DFT results

| Crystal | Symmetry | Case | Theory | Mean atomic volume [Å³/atom] | experiment |
|---|---|---|---|---|---|
| Rb4BeAsP | R3m, No. 160 | - | PET-MAD-S 1.6 (machine-learned potential) | 37.0 | - |
| Pb5SnSe6 | C2/m, No. 12 | - | MACE-MPA-0 (machine-learned potential) | 29.8 | - |
| AlGaPSb | Pm, No. 6 | - | DFT (PBEsol) | 24.2 | - |
| Zn2Hg2STe3 | P3m1, No. 156 | - | TM | 29.0 | - |
| Nb5W4 | I4/mmm, No. 139 | biaxially strained by -0.5% in the (001) plane | r2SCAN meta-GGA | 16.9 | - |
| Y5Nb2O12 | C2/m, No. 12 | biaxially strained by -2% in the (001) plane | r2SCAN meta-GGA | 13.1 | - |
| stannite Cu2HgSnSe4 | I-42m, No. 121 | biaxially strained by +1% in the (001) plane | r2SCAN meta-GGA | 24.9 | unstrained Cu2HgSnSe4 (I-42m): volume 24.25 Å³/atom (diffraction) |
| TiNi4In3 | I4/mmm | - | r2SCAN meta-GGA | 14.6 | - |
| Ir3Te2 | R32, No. 155 | - | DFT (PBEsol) | 19.7 | - |
| RhCo2Ni | Pmm2, No. 25 | biaxially strained by +1.5% in the (001) plane | DFT-LDA | 11.3 | - |
| CdGeI4 | C2/m | - | DFT-LDA | 33.6 | - |
| Sr2CuF6 | Cmce | -0.5% uniaxial strain along [100] | r2SCAN meta-GGA | 14.9 | unstrained Sr2CuF6 (Cmce): volume 14.88 Å³/atom (diffraction) |